Computed values

* In2MnSnS4 (indium manganese tin sulfide) (I-42m): DFT-r2SCAN energy of formation -0.56 eV/atom
* TaNb5S6 (tantalum niobium sulfide) (P-31m), biaxial ε_∥ = +3%, (0001) plane: MACE-MPA-0 (machine-learned potential) (remark: without LO-TO splitting) top optical phonon 361 cm-1
* In2Al2NP3 (Pmm2), uniaxial strain ε = -1.5% along [010]: r2SCAN+SOC calculated smallest direct gap 0.575 eV
* ordered InBr2.5Cl0.5 (P1): HSE06+D3 mean distance from Br to its 2 nearest neighbours 2.683 Å
* Sc3VP4 (scandium vanadium phosphide) (P3m1): PET-OMat-S (machine-learned potential) elastic constant C44 90.40 GPa, Poisson's ratio (Hill average) 0.243, longitudinal speed of sound in a polycrystal 7.144 km/s, transverse speed of sound in a polycrystal 4.162 km/s, elastic Debye temperature 528.9 K
* GeBiF5 (C2/c): DFT-r2SCAN volume 18.8 Å³/atom
* HfOsP (P-62m): HSEsol calculated band gap 0.00 eV; vs observed: band gap 0 eV (a metal, no gap)
* Zn2BN2Cl (C2/c): optB88-vdW calculated band gap 2.64 eV